Calculated properties

r2SCAN+rVV10 predicts that HfSnS2Se2 (P2/m) has a shear modulus (Hill average) of 19.95 GPa, a Young's modulus (Hill average) of 50.01 GPa and a Poisson's ratio (Hill average) of 0.253. SevenNet-0 (machine-learned potential) predicts that MgCd2Hg2S2Te3 (Cm) has a shear modulus (Hill average) of 10.94 GPa, a Young's modulus (Hill average) of 29.80 GPa, a highest zone-centre vibration of the computed cell of 285.0 cm⁻¹ and an energy of mixing from Cd3Hg2S2Te3 and Mg3Hg2S2Te3 in the Cm structure of -20.13 meV/atom. PET-OMat-S (machine-learned potential) gives Ca₂Pb₃Sb₃ (calcium lead antimonide) (P4̄m2, No. 115) a shear modulus (Hill average) of 6.25 GPa, a Young's modulus (Hill average) of 17.82 GPa, an elastic constant C11 of 48.88 GPa, an elastic constant C12 of 44.41 GPa, an elastic constant C13 of 31.46 GPa and an elastic constant C33 of 46.89 GPa. PET-MAD-S 1.6 (machine-learned potential) gives Pb₄SnSe₅ (lead tin selenide) (I4/mmm, No. 139) a shear modulus (Hill average) of 22.77 GPa, a Young's modulus (Hill average) of 58.93 GPa, an elastic constant C11 of 77.21 GPa, an elastic constant C12 of 51.00 GPa, an elastic constant C13 of 15.21 GPa and an elastic constant C33 of 112.6 GPa. MACE-MPA-0 (machine-learned potential) predicts that intermetallic NbPt₂Al₃ (Pmc2₁, No. 26) (remark: doubtful: it relaxed to a cell whose proportions differ from the given one's by over 8%) has a shear modulus (Hill average) of 56.11 GPa, a Young's modulus (Hill average) of 150.3 GPa, a Poisson's ratio (Hill average) of 0.339, a longitudinal speed of sound in a polycrystal of 4.782 km/s, a transverse speed of sound in a polycrystal of 2.360 km/s and an elastic Debye temperature of 316.4 K. PET-MAD-S 1.6 (machine-learned potential) gives PdCoOSe (R3m, No. 160) a shear modulus (Hill average) of 45.83 GPa, a Young's modulus (Hill average) of 124.1 GPa, an elastic constant C11 of 180.8 GPa, an elastic constant C12 of 94.61 GPa, an elastic constant C13 of 92.86 GPa and an elastic constant C33 of 441.7 GPa. PBEsol predicts that CdZnTe₂ (cadmium zinc telluride) (Cm, No. 8) has a shear modulus (Hill average) of 18.30 GPa, a Young's modulus (Hill average) of 48.41 GPa, a Poisson's ratio (Hill average) of 0.322, a longitudinal speed of sound in a polycrystal of 3.463 km/s, a transverse speed of sound in a polycrystal of 1.773 km/s and an elastic Debye temperature of 188.5 K. SevenNet-l3i5 (machine-learned potential) gives W₃Si₂Ge₄ (Fmm2, No. 42) a shear modulus (Hill average) of 92.43 GPa, a Young's modulus (Hill average) of 239.7 GPa, a highest zone-centre vibration of the computed cell of 374.9 cm⁻¹, an energy of mixing from WSi2 and WGe2 in the I4/mmm structure of 14.59 meV/atom, a Poisson's ratio (Hill average) of 0.297 and a longitudinal speed of sound in a polycrystal of 5.336 km/s. PET-OMAD-S (machine-learned potential) gives intermetallic Na₈MgIn₃Pb₄ (P6̄m2, No. 187) a shear modulus (Hill average) of 8.41 GPa, a Young's modulus (Hill average) of 22.10 GPa, a highest zone-centre vibration of the computed cell of 193.8 cm⁻¹, a Poisson's ratio (Hill average) of 0.313, a longitudinal speed of sound in a polycrystal of 2.526 km/s and a transverse speed of sound in a polycrystal of 1.317 km/s. MACE-MPA-0 (machine-learned potential) gives spinel cadmium chromium selenide a shear modulus (Hill average) of 22.82 GPa, a Young's modulus (Hill average) of 61.30 GPa, an elastic constant C11 of 85.83 GPa, an elastic constant C12 of 54.92 GPa, an elastic constant C44 of 29.62 GPa and a Poisson's ratio (Hill average) of 0.343. PET-OMat-S (machine-learned potential) gives MnSnSbAsO₈ (Cm, No. 8) a shear modulus (Hill average) of 33.21 GPa, a Young's modulus (Hill average) of 84.04 GPa, a highest zone-centre vibration of the computed cell of 859.9 cm⁻¹ and an energy of mixing from MnSnAs2O8 and MnSnSb2O8 in the C2/m structure of 11.21 meV/atom. MACE-MPA-0 (machine-learned potential) predicts that KNaTaAsO₆ (F4̄3m, No. 216) has a shear modulus (Hill average) of 121.0 GPa, a Young's modulus (Hill average) of 293.9 GPa, a highest zone-centre vibration of the computed cell of 824.1 cm⁻¹ and an energy of mixing from Na2TaAsO6 and K2TaAsO6 in the R-3 structure of 11.60 meV/atom. PET-OMat-S (machine-learned potential) gives Mg₄Ir₁₀CoNiB₄ (P4/m, No. 83) a shear modulus (Hill average) of 92.69 GPa, a Young's modulus (Hill average) of 243.9 GPa, a highest zone-centre vibration of the computed cell of 585.1 cm⁻¹, an energy of mixing from Mg2Ir5NiB2 and Mg2Ir5CoB2 in the P4/mbm structure of -0.231 meV/atom, a Poisson's ratio (Hill average) of 0.316 and a longitudinal speed of sound in a polycrystal of 4.955 km/s. PBEsol gives zinc-blende indium phosphide a shear modulus (Hill average) of 31.92 GPa, a Young's modulus (Hill average) of 82.47 GPa, an elastic constant C11 of 93.04 GPa, an elastic constant C12 of 52.42 GPa, an elastic constant C44 of 43.23 GPa and a Poisson's ratio (Hill average) of 0.292. As measured, it has a shear modulus of 34.3 GPa (isotropic average of measured elastic constants), a Young's modulus of 89 GPa, a C11 of 101.1 GPa, a C12 of 57.6 GPa (cubic ZnS structure), a C44 of 46 GPa (cubic ZnS structure) and a Poisson's ratio of 0.36. EAM (force field) predicts that intermetallic FeCoPt (Imm2, No. 44) has a shear modulus (Hill average) of 46.74 GPa, a Young's modulus (Hill average) of 129.8 GPa, a Poisson's ratio (Hill average) of 0.389, a longitudinal speed of sound in a polycrystal of 4.255 km/s, a transverse speed of sound in a polycrystal of 1.817 km/s and an elastic Debye temperature of 266.2 K. PET-OMat-S (machine-learned potential) gives intermetallic Mn₂Fe₂Co (C2/m, No. 12) a shear modulus (Hill average) of 77.90 GPa, a Young's modulus (Hill average) of 203.8 GPa, a Poisson's ratio (Hill average) of 0.308, a longitudinal speed of sound in a polycrystal of 5.821 km/s, a transverse speed of sound in a polycrystal of 3.066 km/s and an elastic Debye temperature of 455.6 K. MACE-MPA-0 (machine-learned potential) predicts that TiNiGeSi (Pmn2₁, No. 31) has a shear modulus (Hill average) of 49.09 GPa, a Young's modulus (Hill average) of 132.9 GPa, a Poisson's ratio (Hill average) of 0.353, a longitudinal speed of sound in a polycrystal of 5.860 km/s, a transverse speed of sound in a polycrystal of 2.791 km/s and an elastic Debye temperature of 391.0 K. EAM (force field) gives intermetallic Co₄Pd (Immm, No. 71) a shear modulus (Hill average) of 54.82 GPa and a Young's modulus (Hill average) of 148.9 GPa. PBEsol gives CaPbB₄C₄ (I422, No. 97) a shear modulus (Hill average) of 75.11 GPa, a Young's modulus (Hill average) of 189.2 GPa, a highest zone-centre vibration of the computed cell of 1295 cm⁻¹, a Poisson's ratio (Hill average) of 0.259, a longitudinal speed of sound in a polycrystal of 6.918 km/s and a transverse speed of sound in a polycrystal of 3.943 km/s. PBEsol predicts that ringwoodite (magnesium orthosilicate) has a shear modulus (Hill average) of 119.1 GPa, a Young's modulus (Hill average) of 294.0 GPa, an elastic constant C11 of 327.4 GPa, an elastic constant C12 of 113.0 GPa, an elastic constant C44 of 127.7 GPa and a Poisson's ratio (Hill average) of 0.234. In the lab, Mg2SiO4 (Fd-3m) shows a shear modulus of 119 GPa (ringwoodite), a C11 of 327 GPa (ringwoodite, single crystal, 298 K, adiabatic), a C12 of 112 GPa (ringwoodite, single crystal, 298 K, adiabatic) and a C44 of 126 GPa (ringwoodite, single crystal, 298 K, adiabatic). In the lab, Mg2SiO4 (forsterite, Pnma) shows a Young's modulus of 201.39 GPa. In the lab, Mg2SiO4 (orthorhombic, Pnma) shows a Poisson's ratio of 0.239 (293 K, polycrystal average from single-crystal data). MACE-MPA-0+D3(BJ) (machine-learned potential) predicts that Zn₂GaAl₂InO₈ (C2/m, No. 12) has a shear modulus (Hill average) of 78.68 GPa, a Young's modulus (Hill average) of 205.2 GPa, a highest zone-centre vibration of the computed cell of 661.2 cm⁻¹, an energy of mixing from Zn2GaAl3O8 and Zn2GaIn3O8 in the R-3m structure of 34.13 meV/atom, a Poisson's ratio (Hill average) of 0.304 and a longitudinal speed of sound in a polycrystal of 7.122 km/s. PET-MAD-S 1.6 (machine-learned potential) predicts that Na₂AgAs (sodium silver arsenide) (Cmcm, No. 63) has a shear modulus (Hill average) of 17.13 GPa, a Young's modulus (Hill average) of 42.92 GPa, a Poisson's ratio (Hill average) of 0.253, a longitudinal speed of sound in a polycrystal of 3.518 km/s, a transverse speed of sound in a polycrystal of 2.024 km/s and an elastic Debye temperature of 236.3 K. PET-OMat-S (machine-learned potential) gives Ni5Pt3GeSi7 (Pm) a shear modulus (Hill average) of 61.70 GPa, a Young's modulus (Hill average) of 164.4 GPa, a highest zone-centre vibration of the computed cell of 424.0 cm⁻¹ and an energy of mixing from Ni8GeSi7 and Pt8GeSi7 in the Pm structure of 8.562 meV/atom. MACE-MPA-0 (machine-learned potential) predicts that intermetallic RhCo₃Ni (Imm2, No. 44) has a shear modulus (Hill average) of 105.1 GPa, a Young's modulus (Hill average) of 269.7 GPa, a highest zone-centre vibration of the computed cell of 222.2 cm⁻¹, an energy of mixing from RhCo4 and RhNi4 in the Immm structure of -1.502 meV/atom, a Poisson's ratio (Hill average) of 0.283 and a longitudinal speed of sound in a polycrystal of 6.036 km/s.